| Compound | Space group | experiment | Functional | Result |
|---|---|---|---|---|
| Cs2 F5 H1 V2 | Amm2 | - | DFT-HSE06 | calculated minimum direct band gap 4.08 eV; D_calc 4.10 g/cm³ |
| Cs1 Li1 O4 W1 | I-4 | - | DFT-HSE06 | calculated minimum direct band gap 6.27 eV |
| Li3PO2F4 | I-42m | - | DFT-HSE06 | calculated minimum direct band gap 8.09 eV; D_calc 2.14 g/cm³; signed distance to the hull of all other phases (positive above) 9 meV per atom |
| Cr1 Ni1 O3 | R-3 | - | DFT-HSE06 | calculated minimum direct band gap 2.05 eV |
| Cs1 Hg1 Pb1 | I-4 | - | DFT-HSE06 | calculated minimum direct band gap 0.85 eV |
| Al2 Rb2 S1 Se3 | P-1 | - | DFT-HSE06 | calculated minimum direct band gap 3.85 eV |
| SbSeI | C2/m | - | r2SCAN+rVV10 | calculated minimum direct band gap 1.58 eV |
| CuBS2 | I-42d | band gap 3.61 eV (powder, UV-Vis diffuse reflectance) | r2SCANh | calculated minimum direct band gap 2.60 eV; D_calc 4.09 g/cm³ |
| Br2 In1 | I4₁/a | - | DFT-HSE06 | calculated minimum direct band gap 3.04 eV |
| Ba2 Si1 | Pnma | - | DFT-HSE06 | calculated minimum direct band gap 0.28 eV |
| Mg1 O1 | - | band gap 7.8 eV (magnesia), density 3.58 g/cm³ (periclase, 298 K) | DFT-HSE06 | calculated minimum direct band gap 6.56 eV; D_calc 3.61 g/cm³; signed distance to the hull of all other phases (positive above) -1505 meV per atom |
| BaPbMgF6 | I4mm | - | DFT-HSE06 | calculated minimum direct band gap 6.55 eV; D_calc 6.08 g/cm³; signed distance to the hull of all other phases (positive above) 8 meV per atom |
| Cl4 K1 Ru1 Tl1 | I4mm | - | DFT-HSE06 | calculated minimum direct band gap 2.02 eV |
| O1 Sr2 Te1 | P3₁21 | - | DFT-HSE06 | calculated minimum direct band gap 3.30 eV; D_calc 4.24 g/cm³; signed distance to the hull of all other phases (positive above) 75 meV per atom |
| Ba1 Cd1 Cs2 Sb2 | Pmc2₁ | - | DFT-HSE06 | calculated minimum direct band gap 0.85 eV |
| Ag1 Br1 | P3m1 | Ag1 Br1 (Fm-3m): density 6.477 g/cm³; Ag1 Br1 (phase not stated): smallest direct gap 4.44 eV (4.2 K, exciton peak plus binding energy, optical absorption) | DFT-HSE06 | calculated minimum direct band gap 2.05 eV; D_calc 5.50 g/cm³; signed distance to the hull of all other phases (positive above) 34 meV per atom |